First-principles data

At the r2SCAN meta-GGA level, NbW2Mo3Co7 [R3m] shows a density of electronic states g(E) within roughly 0.4 eV on either side of the Fermi level of 1.062 states/eV per atom, a degree of spin polarisation around EF of -22.40 % and a maximum site-projected spin moment of 1.825 Bohr magnetons.

At the TM level, ZrUCsTe5 [Pmma, orthorhombic] (remark: doubtful) shows a magnetic moment per atom of 0.23 Bohr magnetons per atom.

At the GGA-PBEsol level, Ag2C3S3 [P-1, triclinic] (cell parameters taken from Cu2C3S3) shows a computed Eg of 0.00 eV.

According to GGA-PBEsol, Zn3Ge [Immm, orthorhombic] has a reflectance (589 nm) of 83.38 %, a 589 nm refractive index of 2.373, an Im(ñ) at 589 nm of 6.764, a 193 nm refractive index of 0.302 and an Im(ñ) at 193 nm of 2.026.

According to DFT-LDA, CoPt7 [Fm-3m, cubic] (remark: doubtful) has a magnetic moment per atom of 0.45 Bohr magnetons per atom.

Experiment gives unstrained KH2PO3S (Cm) a volume of 14.40 Å³/atom (293 K, diffraction). At the LAK level, KH2PO3S [Cm, monoclinic] (+3% equibiaxial strain in (001)) shows a cell volume per atom of 14.7 Å^3/atom.

At the HSE06 hybrid DFT level, W2ZnLa2Pb2O12 [R-3, rhombohedral] shows a computed smallest valence-to-conduction band gap at the same k-point of 4.138 eV.

According to GGA-PBEsol, FeNiPt6 [I4/mmm] has a cell volume per atom of 14.1 Å^3/atom.

At the r2SCAN meta-GGA level, AlCo4Mn2Ge [P4/mmm, tetragonal] shows a ΔEf of -0.36 eV/atom.

According to r2SCAN meta-GGA, BiAg2AsSe4 [Imma, orthorhombic] (at 2 GPa) has a density of electronic states g(E) within roughly 0.4 eV on either side of the Fermi level of 0.115 states/eV per atom.

According to r2SCAN meta-GGA, Cr2Fe5Ni [I4/mmm] (remark: doubtful) has a cell volume per atom of 11.8 Å^3/atom.

At the PET-OMat-S (machine-learned potential) level, stannite SnCoAg2S4 shows a ΔEf of -0.23 eV/atom.

According to WC, MnNi6Ga [P4/mmm] has a density of electronic states g(E) within roughly 0.2 eV on either side of the Fermi level of 0.909 states/eV per atom, a degree of spin polarisation around EF of -19.69 % and a maximum site-projected spin moment of 2.974 Bohr magnetons.

At the AK13 level, Cd2Al2S2Se3 [P-3m1] shows a direction-averaged hole mass mh (harmonic mean) of 0.621 mₑ.

According to DFT-LDA, ZnPt6Fe [P4/mmm, tetragonal] (remark: doubtful: it includes the strain energy of another functional's geometry) has a ΔEf of -0.26 eV/atom.

According to SOGGA, Cr4V3Si [Pmmm, orthorhombic] has a density of electronic states g(E) within roughly 0.2 eV on either side of the Fermi level of 0.996 states/eV per atom.

At the r2SCAN meta-GGA level, MgSc2Se2S2 [C2] shows an average Sc-site bond length (4 nearest neighbors) of 2.514 Å.

According to r2SCAN meta-GGA, InAg2Sc3 [P4/mmm, tetragonal] has a C33 of 105.8 GPa, a C44 of 55.34 GPa, a Poisson's ratio νH in the Hill approximation of 0.307, a longitudinal sound velocity vl (polycrystalline) of 4.631 km s⁻¹, a shear sound speed (polycrystalline) of 2.444 km s⁻¹ and a Debye temperature (elastic) of 295.7 K.

According to vdW-DF-cx, Al6NbTi [Cmme, orthorhombic] has a density of electronic states g(E) within roughly 0.4 eV on either side of the Fermi level of 0.312 states/eV per atom.

According to r2SCAN+D3(BJ), SnHfSe2Te2 [Pm, monoclinic] (-2% equibiaxial strain in (001)) has an a of 6.849 Å, a unit-cell parameter b of 3.752 Å, a c-axis lattice parameter of 13.41 Å, a mass per unit volume of 6.848 g/cc, a mean NN distance of 2.742 Å and a minimum distance from Se to its nearest neighbors of 2.581 Å.

At the r2SCAN meta-GGA level, Pb3HgTe4 [P4/mmm] shows a density of electronic states g(E) within roughly 0.2 eV on either side of the Fermi level of 0.363 states/eV per atom.

At the PET-OMAD-S (machine-learned potential) level, AlInSb2 [R3m, rhombohedral] shows a lowest q = 0 optical phonon frequency ν_opt (minus sign if imaginary) of 44.79 1/cm.

At the r2SCAN meta-GGA level, Al6Ga2N4Sb3As [Cm, monoclinic] (uniaxial [010] strain of +4.5%, laterally clamped) shows a mean NN distance of 2.171 Å, a minimum distance from Sb to its nearest neighbors of 2.694 Å and a first-shell Sb bond distance (max.) of 3.048 Å.

At the RPA@r2SCAN level, InAlS2 [R3m, rhombohedral] shows a ΔEf of -1.04 eV/atom.